Computed values

Formula & Symmetry & Method & Remark & Volume [Å³/atom] & experiment \\
\hline
Be2C & Fm-3m & AFQMC & - & 7 & volume 6.77 Å³/atom (diffraction) \\
AgSbSe3 & C2/m & r2SCAN & - & 27 & - \\
monoclinic ordered Mg$_{0.5}$Zn$_{0.25}$Cd$_{0.25}$Te$_{0.125}$S$_{0.125}$Se$_{0.75}$ & Cm, #8 & r2SCAN & - & 26 & - \\
CsCl-type FH$_4$N & - & r2SCAN & - & 6 & FH4N (P63mc): volume 10.17 Å³/atom (diffraction) \\
chalcopyrite BCuSe$_2$ & - & PET-MAD-S 1.6 (machine-learned potential) & - & 17 & - \\
orthorhombic Ba$_2$S$_3$Sr & Immm, #71 & PET-MAD-S 1.6 (machine-learned potential) & - & 31 & - \\
hexagonal AgGaSc & P6$_3$/mmc, #194 & PET-MAD-S 1.6 (machine-learned potential) & - & 18 & - \\
Ni5Al & P-62m & MACE-MPA-0 (machine-learned potential) & - & 11 & - \\
monoclinic Ca$_3$HfN$_6$Sn$_2$ & C2/m, #12 & MS0 & - & 13 & - \\
Co5Ir7 & Cmmm & HSEsol & doubtful: the cell isn't fully relaxed & 13 & - \\
monoclinic AlKSSe & C2, #5 & r2SCAN & - & 29 & - \\
Mn$_8$CN & No. 225 & PBEsol & doubtful & 10 & - \\
tetragonal IrSiSr & P4/nmm, #129 & r2SCAN+SOC & - & 25 & - \\
Sc4Ni6Sn3Ge & Pm & PBEsol & - & 16 & - \\
monoclinic Au$_2$Pd$_8$Te & C2/m, #12 & PET-MAD-S 1.6 (machine-learned potential) & - & 16 & - \\
monoclinic SSc$_2$Te$_2$ & Cm, #8 & r2SCAN+D3(BJ) & - & 27 & - \\